{"formula": "monoclinic Hf1 Se8 Zr3", "sg": "C2/m", "case": "+2.4% uniaxial strain along [100]", "xc": "PET-OMat-S (machine-learned potential)", "volume [Å3/atom]": 26.8}
{"formula": "monoclinic Ca3 Fe2 O8 Ti1", "sg": "P2_1", "xc": "PBE+U", "volume [Å3/atom]": 12.3}
{"formula": "orthorhombic hafnium oxide", "sg": "Pbca", "case": "+0.8% biaxial strain in the (001) plane", "xc": "DFT (PBE)", "volume [Å3/atom]": 11.8, "experiment": "unstrained HfO2 (Pbca): volume 11.04 Å³/atom (diffraction)"}
{"formula": "cubic Cu2 Ga1 Ir1", "sg": "Fm-3m", "case": "at 20 GPa", "xc": "PET-OMAD-S (machine-learned potential)", "volume [Å3/atom]": 11.7}
{"formula": "RuAs4", "sg": "P21/c", "case": "-2% biaxial strain in the (100) plane", "xc": "PET-MAD-S 1.6 (machine-learned potential)", "volume [Å3/atom]": 18.5}
{"formula": "rhombohedral Br3 Cl3 Cs2 Ti1", "sg": "R3m", "case": "at 1.5 GPa", "xc": "DFT (PBE)", "volume [Å3/atom]": 30.0}
{"formula": "rhombohedral Li1 Na1 Nb1 O6 Ta1", "sg": "R3", "xc": "SCAN", "volume [Å3/atom]": 11.4}
{"formula": "rutile GeO2", "sg": "P42/mnm", "case": "at 2.5 GPa", "xc": "r2SCAN+rVV10", "volume [Å3/atom]": 9.3, "experiment": "GeO2 (P42/mnm) at ambient pressure: volume 9.26 Å³/atom (diffraction)"}
{"formula": "β-gallium oxide", "xc": "PET-MAD-S 1.6+D3(BJ) (machine-learned potential)", "volume [Å3/atom]": 10.4, "experiment": "volume 10.44 Å³/atom (273 K, diffraction)"}
{"formula": "monoclinic magnesium metasilicate", "sg": "Cm", "xc": "SevenNet-l3i5+D3(BJ) (machine-learned potential)", "volume [Å3/atom]": 9.7, "experiment": "MgSiO3 (Pbca): volume 10.39 Å³/atom (diffraction)"}
{"formula": "Ti4C3N", "sg": "Pm-3m", "xc": "DFT-LDA", "volume [Å3/atom]": 9.5}
{"formula": "trigonal cesium bismuth bromide", "case": "+4.5% uniaxial strain along [1-100]", "xc": "DFT (PBEsol)", "volume [Å3/atom]": 38.8, "experiment": "unstrained Cs3Bi2Br9 (P-3m1): volume 38.79 Å³/atom (diffraction)"}
{"formula": "alpha-tin monoxide", "sg": "P4/nmm", "case": "+3% biaxial strain in the (001) plane", "xc": "DFT-LDA", "volume [Å3/atom]": 17.2, "experiment": "unstrained SnO (P4/nmm): volume 17.48 Å³/atom (diffraction)"}
{"formula": "rhombohedral Ga2 Ge1 Te4", "sg": "R3m", "xc": "rVV10", "volume [Å3/atom]": 28.5}
{"formula": "trigonal Cl1 Cu1 P1 Sb1", "sg": "P3m1", "xc": "DFT-LDA", "volume [Å3/atom]": 19.7}
{"formula": "monoclinic Li3 Mn5 O12 Tl4", "sg": "C2/m", "xc": "PBE+U", "volume [Å3/atom]": 12.3}
{"formula": "AuAg9In2", "sg": "Cmmm", "case": "-0.8% uniaxial strain along [100]", "xc": "r2SCAN meta-GGA", "volume [Å3/atom]": 18.0}
{"formula": "trigonal Mo1 Nb1 S8 W2", "sg": "P3m1", "case": "-2% biaxial strain in the (0001) plane", "xc": "GFN1-xTB (tight binding)", "volume [Å3/atom]": 16.4}
{"formula": "wurtzite gallium nitride", "sg": "P6_3mc", "case": "at 16 GPa", "xc": "Stillinger-Weber (force field)", "volume [Å3/atom]": 10.7, "experiment": "GaN (P63mc) at ambient pressure: volume 11.52 Å³/atom (diffraction)"}
{"formula": "strontiofluorite (strontium fluoride)", "case": "at 2 GPa", "xc": "r2SCAN meta-GGA", "volume [Å3/atom]": 15.8, "experiment": "SrF2 (Fm-3m) at ambient pressure: volume 16.26 Å³/atom (diffraction)"}
{"formula": "monoclinic Ga1 In1 O3", "sg": "Cm", "xc": "r2SCAN+D3(BJ)", "volume [Å3/atom]": 11.9, "experiment": "Ga1 In1 O3 (P63/mmc): volume 11.42 Å³/atom (diffraction)"}
{"formula": "trigonal Ag1 Cl6 Li5", "sg": "P-3m1", "xc": "PET-MAD-S 1.6 (machine-learned potential)", "volume [Å3/atom]": 17.6}
{"formula": "coesite (silica)", "sg": "C2/c", "case": "+1.5% biaxial strain in the (001) plane", "xc": "BKS (force field)", "volume [Å3/atom]": 11.8, "experiment": "unstrained SiO2 (C2/c): volume 11.38 Å³/atom (diffraction)"}
{"formula": "tetragonal Bi1 In2 Sb1", "sg": "P4mm", "xc": "DFT-LDA", "volume [Å3/atom]": 28.3}
{"formula": "cubic Hf1 Mn2 Ni20 P6", "sg": "Fm-3m", "xc": "DFT (PBE)", "volume [Å3/atom]": 11.7}
{"formula": "Sr3ZrHfTiO9", "sg": "Amm2", "case": "at 3 GPa", "xc": "PET-OMat-S (machine-learned potential)", "volume [Å3/atom]": 13.4}
{"formula": "trigonal Hf2 S6 Zr1", "sg": "P-3m1", "xc": "CHGNet 0.3.0+D3(BJ) (machine-learned potential)", "volume [Å3/atom]": 22.2}
{"formula": "tetragonal silver(II) oxide", "case": "-1.5% biaxial strain in the (100) plane", "xc": "DFT (PBEsol)", "volume [Å3/atom]": 13.0, "experiment": "unstrained AgO (I41/a): volume 13.31 Å³/atom (diffraction)"}
{"formula": "trigonal As2 Ga2 In1 P1", "sg": "P3m1", "xc": "CHGNet 0.3.0 (machine-learned potential)", "volume [Å3/atom]": 24.4}
{"formula": "tetragonal O4 Si1 Sn1", "sg": "I4_1md", "xc": "DFT (PBE)", "volume [Å3/atom]": 10.4}
{"formula": "tetragonal Cr2 F8 In1 Li1", "sg": "I422", "xc": "DFT (PBE)", "volume [Å3/atom]": 12.2}
{"formula": "SnSi3", "sg": "R3m", "case": "+1.5% biaxial strain in the (0001) plane", "xc": "DFT (PBEsol)", "volume [Å3/atom]": 23.9}